Computed values

vdW-DF gives GeMgN4Si2 [I-4, #82] a calculated bandgap energy of 0.3 eV.

PBE+D3(BJ) gives zinc-blende InP [F-43m] (+1.5% biaxial strain in the (001) plane) a calculated bandgap energy of 0.4 eV. Experiment gives unstrained InP (zincblende, F-43m) a band gap of 1.34 eV (300 K, direct).

PBEsol0 predicts that Al2O6SrTi [P4/mmm, #123] has a calculated bandgap energy of 1.9 eV.

DFT (PBEsol) gives GeSi3Sn2 [I-4m2, #119] (pressure: 3 GPa) a calculated bandgap energy of 0.2 eV.

r²SCAN+D3(BJ)-ATM gives GaO6Sc3 [R3, #146] (pressure: 20 GPa) a calculated bandgap energy of 5.0 eV.

HSE06@PBE gives MgZnSe2 [R3m] (at 4.5 GPa) a calculated bandgap energy of 2.9 eV.

HSE06@PBE predicts that calcium nitride fluoride [P-3m1, #164] has a calculated bandgap energy of 2.7 eV.

HSEsol gives ScBN2 [P3m1] (at 5 GPa) a calculated bandgap energy of 3.0 eV.

DFT (PBEsol) predicts that O6RuSr2Ti [P4/mmm, #123] ((001) plane strained biaxially by +2.4%, remaining dimensions unchanged) has a calculated bandgap energy of 0.0 eV.

DFT (PBEsol) predicts that YNi2B2C [I4/mmm] (-1% biaxial strain in the (001) plane) has a calculated bandgap energy of 0.0 eV. Experiment gives unstrained YNi2B2C (I4/mmm) a band gap of 0 eV (a metal, no gap).

HSE06@PBE gives ordered Mg0.5Zn0.5O [P3m1, #156] a calculated bandgap energy of 3.6 eV. Experiment gives Mg0.5Zn0.5O (alloy, P63mc) a band gap of 4.5 eV (film).

vdW-DF-C09 predicts that AlSiY [Cmcm, #63] has a calculated bandgap energy of 0.0 eV.

PW91 gives a 2D form of ordered SnS1.25Se0.75 (+0.5% in-plane uniaxial strain perpendicular to the shortest lattice vector) a calculated bandgap energy of 1.1 eV.

DFT (r2SCAN) predicts that Mg4O8SnTi [F-43m, #216] has a calculated bandgap energy of 3.7 eV.

r²SCAN+rVV10 predicts that InGa3Sb4 [Amm2] (at 4 GPa) has a calculated bandgap energy of 0.3 eV. In experiments on Ga0.75In0.25Sb (alloy, F-43m) at ambient pressure, the band gap is 0.5 eV (polycrystal, 300 K, electrical and optical).

HSE03 predicts that a 2D form of CrGeTe3 has a calculated bandgap energy of 0.7 eV.

DFT-LDA gives Suzuki-type Cl8CoLi6 a calculated bandgap energy of 0.0 eV.

DFT-LDA gives ordered Sn0.5Si0.5HfO4 [P2, #3] a calculated bandgap energy of 3.4 eV.

optB88-vdW gives ordered W0.5Mo0.5SSe [P-6m2, #187] (under uniaxial strain of -2% in the [1-100] direction) a calculated bandgap energy of 0.8 eV. Measurements on W0.5Mo0.5SSe (alloy, P63/mmc) find an optical gap of 1.74 eV (nanostructure, UV-Vis absorbance).

revPBE predicts that GaIn2Sb3 [Pm, #6] has a calculated bandgap energy of 0.0 eV.

DFT (r2SCAN) gives nickel diselenide [Pa-3, #205] a calculated bandgap energy of 0.0 eV.

DFT (PBE) gives N3TiVZr [P-3m1, #164] (P-3m1 atomic arrangement with 33% mixed pairs) a calculated bandgap energy of 0.0 eV.

DFT (r2SCAN) gives Hf3Ni4Si [Pm, #6] a calculated bandgap energy of 0.0 eV.

GW (G0W0@PBE) predicts that KLiSe [P4/nmm, #129] (under uniaxial strain of +0.8% in the [100] direction) has a calculated bandgap energy of 4.2 eV.